Simulation summary

* LiRhSnZr in No. 216, -2.25% biaxial strain in the (001) plane: DFT (r2SCAN) energy relative to the unstrained cell 11.43 meV/atom, mean in-plane stress, positive in tension -4.693 GPa
* ordered Mo$_{0.25}$W$_{0.75}$N in No. 38: hybrid DFT (HSE06) density of states within about 0.2 eV of the Fermi level 0.428 states/eV per atom
* Hf4TaW3Si4 in I-42m, -1.5% biaxial strain in the (001) plane: DFT (r2SCAN) lowest optical phonon at the zone centre (negative if imaginary) -28.03 cm⁻¹
* ordered Sn$_{0.2}$Ge$_{0.4}$Si$_{0.4}$ in No. 8: hybrid DFT (HSE06) formation energy 0.07 eV per atom
* CaGa$_4$P$_4$S in No. 160: r2SCAN+D3(BJ)-ATM electron effective mass 0.18 electron masses
* ordered Ta$_{0.8}$Nb$_{0.2}$W in No. 123: DFT-PBEsol bulk modulus 261 GPa
* Cs2Zn3Zr2S8 in P-1: r2SCAN+rVV10 (remark: doubtful) electron effective mass 1.41 electron masses
* AuCs$_5$O$_2$S in No. 123: hybrid DFT (HSE06) calculated smallest direct gap 2.392 eV
* BiLaO$_2$S in No. 107: DFT (LDA) (remark: doubtful) hole mass (harmonic mean over directions) 1.566 m_e
* Al$_2$GaN$_4$Sc in No. 156, at 3 GPa: DFT-PBEsol lowest optical phonon at the zone centre (negative if imaginary) 110.5 cm⁻¹, mean lattice thermal conductivity at 300 K 70.97 W/(m K), lattice thermal conductivity across the c axis at 300 K 90.51 W/(m K), lattice thermal conductivity along the c axis at 300 K 31.91 W/(m K), mean lattice thermal conductivity at 300 K with a single isotope of each element 72.63 W/(m K)
* AlCNb$_3$ in No. 221: N12 formation energy -0.28 eV per atom
* Ge$_4$PbSi$_3$ in No. 160, -2.25% biaxial strain in the (0001) plane: PET-MAD-S 1.6 (machine-learned potential) energy relative to the unstrained cell 10.44 meV/atom, mean in-plane stress, positive in tension -3.181 GPa
* Ag$_3$CuNi in No. 8, at 8 GPa: DFT (r2SCAN) density of states within about 0.2 eV of the Fermi level 0.391 states/eV per atom
* SrMg2Cu2 in I4/mmm: DFT-PBEsol lowest optical phonon at the zone centre (negative if imaginary) 107.0 cm⁻¹
* Cu$_2$GaInO$_4$ in No. 51: PET-OMat-S (machine-learned potential) volume 12.8 Å³ per atom
* Cd$_2$MgSe$_6$Zn$_3$ in No. 1: DFT-PBEsol lowest optical phonon at the zone centre (negative if imaginary) 41.62 cm⁻¹
* CuAlSe2 in Pm, at 0.5 GPa: DD-r2SCANH calculated smallest direct gap 2.307 eV; vs measured: CuAlSe2 (chalcopyrite, I-42d) at ambient pressure: band gap = 2.7 eV (direct)
* KO$_8$ in No. 107: hybrid DFT (HSE06) density of states within about 0.2 eV of the Fermi level 0.395 states/eV per atom
* Au$_2$GaMn in No. 225, -1.2% uniaxial strain along [110]: SCAN+rVV10 density of states within about 0.2 eV of the Fermi level 0.355 states/eV per atom, mean Fermi velocity 9.542 10⁵ m/s, spin polarisation near the Fermi level -20.33 %, largest spin moment on one atom 4.118 μB
* calcium hexafluoroplumbate (CaPbF$_6$) in No. 148: DFT (r2SCAN) (remark: doubtful) hole mass (harmonic mean over directions) 8.607 m_e
* Sc2HfCu in P4/mmm: BEEF-vdW bulk modulus 79 GPa
* AsCaCdSbSr in No. 36, +2% uniaxial strain along [100], other dimensions held: DFT (r2SCAN) (remark: without LO-TO splitting) highest zone-center phonon 212 cm⁻¹
* Cu$_4$Ti$_3$ in No. 139: GAM calculated band gap 0.00 eV
* BeZn3SeTe3 in Cm: DFT-PBEsol volume 25.0 Å³ per atom
* W4C3 in R3m: HSE12 calculated band gap 0.00 eV
* Mg$_4$RbSb$_3$ in No. 123, at 8 GPa: DFT (r2SCAN) lowest optical phonon at the zone centre (negative if imaginary) 72.62 cm⁻¹
* CaCu$_2$Pb$_2$Sc in No. 164, +1.5% biaxial strain in the (0001) plane, other dimensions held: vdW-DF3-opt2 (remark: doubtful) energy relative to the unstrained cell 4.341 meV/atom
* NbSbTa$_2$ in No. 40: DFT (r2SCAN) volume 18.3 Å³ per atom
* W4Ag in I4/mmm: MACE-MPA-0 (machine-learned potential) lowest optical phonon at the zone centre (negative if imaginary) 76.22 cm⁻¹
* LaGa4 in I4/mmm: vdW-DF density of states within about 0.2 eV of the Fermi level 0.432 states/eV per atom
* ordered Mg$_{0.25}$Zn$_{0.75}$Te in No. 215, +3% biaxial strain in the (110) plane: DD-RSH-CAM calculated band gap 2.30 eV; vs measured: unstrained Mg0.25Zn0.75Te (alloy, F-43m): band gap = 2.4 eV (UV-vis-NIR transmittance)
* HfS$_3$TeZr in No. 156, +0.75% biaxial strain in the (0001) plane: r2SCAN+D3(BJ) (remark: without LO-TO splitting) highest zone-center phonon 327 cm⁻¹